Simulation summary

optB86b-vdW gives half-Heusler HfPdSn a lattice parameter a of 6.312 angstrom. Measurements on it find a = 6.299 Å (diffraction). optB86b-vdW predicts that Cs$_2$ZnSn$_3$Se$_8$ in P2$_1$2$_1$2$_1$ has a lattice parameter a of 7.830 angstrom, a b of 12.516 angstrom and a length of lattice vector c of 18.435 angstrom. Measurements on Cs2ZnSn3Se8 (P212121) find a = 7.815, b = 12.653, c = 18.375 Å (293 K, diffraction, on the paper's own axes). r²SCAN gives hexagonal perovskite Ba$_5$Nb$_4$O$_{15}$ a lattice parameter a of 5.824 angstrom and a length of lattice vector c of 11.851 angstrom. Experiment gives it a = 5.788, c = 11.778 Å (5H). r²SCAN-L gives chalcopyrite CdSiP$_2$ a lattice parameter a of 5.709 angstrom and a length of lattice vector c of 10.443 angstrom. Experimentally, it has a = 5.678 Å.